Computed values

Within GGA-PBEsol, a neutral Al-on-Ga antisite in CuPt-ordered GaAlAs2 (space group R3m) (28-atom cell) is found to have a theoretical widest gap near the Fermi level of 0.958 eV and a theoretical gap between filled and empty levels of 0.958 eV.
A Bi substitutional on Cd (site 2 of 2) in Cd₂SeSO₈ (space group #6) (site fraction 1/4) was studied in GGA-PBE, where its lattice constant a equals 5.035 Å, its lattice constant b equals 6.846 Å, its lattice constant c equals 5.035 Å, its mean distance from the doped site to its 6 nearest neighbours equals 2.412 Å and its change in volume per atom equals 4.960 %.
the chalcopyrite-type ZnSiP₂(110) surface (13.4 Å thin film) was studied in GGA-PBE, where its mean distance to the nearest neighbour equals 2.272 Å, its distance between the film's outermost nuclei equals 12.26 Å and its shortest distance between two atoms equals 2.152 Å.
Within AM05, the ordered Cd₀.₂Hg₀.₈Se(100) surface (space group #119) (6.6 Å thin film) is found to have a theoretical smallest direct gap of 1.027 eV.
Within r²SCAN, the LiAgF₄(001) surface (space group #14) (8.1 Å thin film) is found to have an ionization potential of 9.24 eV.
the scheelite-type HfGeO₄(001) surface (5.3 Å thin film) was studied in GGA-PBEsol (remark: doubtful: it includes the strain energy of another functional's geometry), where its surface energy equals 1.27 J/m².
AuIn2Sn2 (space group Fmm2) was studied in r²SCAN, where its density of states within about 0.2 eV of the Fermi level equals 0.439 states/eV per atom.
Within GGA-PBEsol, the (11-20) surface of Zn5SeTe4 (space group R3m) (8.5 Å film) is found to have an electron affinity of 3.52 eV.
A nanosheet of InSbTe₃ (space group #160) (3-layer) was studied in rev-vdW-DF2 (remark: doubtful), where its density of states within about 0.2 eV of the Fermi level equals 0.166 states/eV per atom.
Within GGA-PBE, the MgO(001) surface (space group #225) (4.3 Å thin film) is found to have a mean distance to the nearest neighbour of 2.127 Å, a distance between the film's outermost nuclei of 2.187 Å and a shortest distance between two atoms of 2.127 Å.
Within GGA-PBEsol, a sheet of Sn4S2TeSe is found to have an ionization potential of 4.22 eV.
Neutral interstitial B in AlBN₂ (space group #8) (32 atoms per supercell) was studied in r²SCAN, where its theoretical widest gap near the Fermi level equals 1.585 eV and its theoretical gap between filled and empty levels equals 0.687 eV.
Within DFT-LDA, Cs₄SnGeICl₁₁ (space group #8) (remark: doubtful: it includes the strain energy of another functional's geometry) is found to have a formation energy of -1.65 eV per atom.
Within HSE, the ordered Ga₀.₄Al₀.₆Sb(100) surface (space group #44) (8.7 Å thin film) is found to have an ionization potential of 5.16 eV.
H₅As₃O₁₀ (space group #2) was studied in MACE-MPA-0+D3(BJ) (machine-learned potential), where its volume equals 10.7 Å³ per atom. Experiment gives H5As3O10 (P-1) a volume of 10.29 Å³/atom (diffraction).
the chalcopyrite LiGaTe₂(110) surface (space group #122) (6.8 Å thin film) was studied in GGA-PBE, where its surface energy equals 0.29 J/m².